Computed values

Compound & Space group & System & Theory & Remark & Result & experiment \\
\hline
rhombohedral Cd9TeSe8 & R3m & distant dopant pair & DFT (PBEsol) & doubtful: it includes the strain energy of another functional's geometry & interaction energy of the pair (negative for attraction) -0.030 eV & - \\
trigonal InSc2N3 & P-3m1 & - & DFT (PBE) & - & formation energy -1.12 eV/atom & - \\
rhombohedral AlNiO3 & R-3 & - & DFT (PBEsol) & - & density of states within about 0.4 eV of the Fermi level 0.429 states/eV per atom; spin polarisation near the Fermi level 94.43 %; largest spin moment on one atom 0.767 μB & - \\
monoclinic NbTi2N3 & C2/m & (100) facet, slab thickness = 19.4 Å & DFT (PBEsol) & doubtful: it includes the strain energy of another functional's geometry & surface energy 1.53 J/m2 & - \\
2H-WTe2 & - & nanosheet, 3 layers thick & rev-vdW-DF2 & - & cleavage energy 0.38 J/m2 & - \\
triclinic Ge2Si & P-1 & neutral Si vacancy (next to 4 Ge), Ge-rich environment, 24 atoms per supercell & PET-MAD-S 1.6 (machine-learned potential) & - & formation energy 2.67 eV & - \\
half-Heusler PtYSb & - & (110) facet, slab thickness = 11.5 Å & DFT (PBE) & doubtful: the gap is so narrow that the bands may be crossed or inverted & calculated smallest direct gap 0.079 eV & bulk PtYSb (F-43m): band gap = 0.16 eV (high-temperature resistivity) \\
SnSi3C2Ge2 & P3m1 & - & DFT (PBE) & - & density of states within about 0.4 eV of the Fermi level 0.093 states/eV per atom & - \\
LiNbO2 & P63/mmc & (11-20) surface, 5.7 Å film & DFT (PBE) & doubtful: it includes the strain energy of another functional's geometry & surface energy 2.18 J/m2 & - \\
hexagonal AlSrSi & P-6m2 & (11-20) facet, slab thickness = 4.2 Å & MACE-MPA-0 (machine-learned potential) & - & surface energy 0.90 J/m2 & - \\
Na2BiSbO6 & R3 & - & AM05 & doubtful: it includes the strain energy of another functional's geometry & energy of mixing from NaSbO3 and NaBiO3 in the R-3 structure 1.637 meV/atom & - \\
rock-salt LaSe & Fm-3m & (110) surface, 4.3 Å film & DFT (PBE) & - & work function 2.15 eV & - \\
TiNiGe & Pnma & (001) surface, 10.5 Å film & DFT-LDA & - & work function 4.16 eV & - \\
trigonal Ti4HfS5Se5 & P3m1 & As dopant on a S site (site 3 of 5), dopant: As, 6.67% & r²SCAN+D3(BJ) & - & density of states within about 0.4 eV of the Fermi level 0.241 states/eV per atom & - \\
Mn3Ir & P63/mmc & (0001) surface, 5.9 Å film & r2SCAN meta-GGA & doubtful & surface energy 3.05 J/m2 & - \\
tetragonal Ru2TiTa & P4/mmm & - & DFT (PBE) & - & density of states within about 0.2 eV of the Fermi level 0.826 states/eV per atom; mean Fermi velocity 2.969 10⁵ m/s & - \\
α-CsHF2 & I4/mcm & - & PET-MAD-S 1.6+D3(BJ) (machine-learned potential) & - & formation energy -2.45 eV/atom & formation enthalpy = -903.9 kJ/mol (298.15 K) \\
rhombohedral ordered CdSe0.2Te0.8 & R3m & (11-20) facet, slab thickness = 9.2 Å & HSE06 hybrid DFT & - & calculated smallest direct gap 2.092 eV & bulk CdSe0.2Te0.8 (alloy, F-43m): band gap = 1.43 eV (photoluminescence) \\
tetragonal YC2 & I4/mmm & - & r2SCAN meta-GGA & - & volume 13.9 Å³/atom & volume = 13.95 Å³/atom (diffraction) \\
monoclinic ordered Hf0.5Ti0.5O2 & C2/m & (100) facet, slab thickness = 10.3 Å & DFT (PBEsol) & - & ionization energy 6.14 eV & - \\
ScYSi2O7 & C2 & - & r2SCAN meta-GGA & - & lattice constant a 6.716 Å; lattice constant b 8.680 Å; lattice constant c 4.683 Å & - \\
kyanite (Al2SiO5) & - & vanadium dopant on a Si site (site 2 of 2), 1 of 4 replaced & r2SCAN meta-GGA & - & substitution energy 2.20 eV & - \\
monoclinic ordered TiSi0.5Ge0.5 & C2/m & (100) facet, slab thickness = 6.5 Å & r2SCAN meta-GGA & - & work function 3.62 eV & - \\
orthorhombic Bi2Se3 & Pnma & (001) surface, 22.9 Å film & LAK & - & ionization energy 5.66 eV & - \\
triclinic SnSi5C4Ge2 & P1 & neutral Si vacancy (site 2 of 5), 24-atom cell, μi = μi(pure element) & DFT-LDA & - & formation energy -0.19 eV & - \\
CuPt-ordered Ga0.5Al0.5As & R3m & (11-20) facet, slab thickness = 8.0 Å & DFT (PBEsol) & - & electron affinity 4.21 eV & - \\
trigonal Al4N3P & P3m1 & neutral Al vacancy (site 4 of 4), periodic cell with 32 atoms & DFT (PBEsol) & - & mean outward shift of the defect site's first shell of neighbours 0.185 Å; largest shift of a host atom 0.550 Å & - \\
tetragonal HfGeO4 & I41/a & (001) facet, slab thickness = 5.3 Å & r2SCAN meta-GGA & - & ionization energy 7.71 eV & - \\
K4HgAsP & R3m & - & AM05 & - & bulk modulus 18 GPa & - \\
cubic Cd2KCsCl6 & Fm-3m & - & MACE-MPA-0 (machine-learned potential) & - & volume 29.9 Å³/atom & - \\
monoclinic NbYSe4 & P2/m & - & optB88-vdW & doubtful: it includes the strain energy of another functional's geometry & formation energy -1.17 eV/atom & - \\
β-PbO & - & - & MACE-MPA-0+D3(BJ) (machine-learned potential) & - & formation energy -1.27 eV/atom & formation enthalpy = -217.3 kJ/mol (massicot (yellow), 298.15 K) \\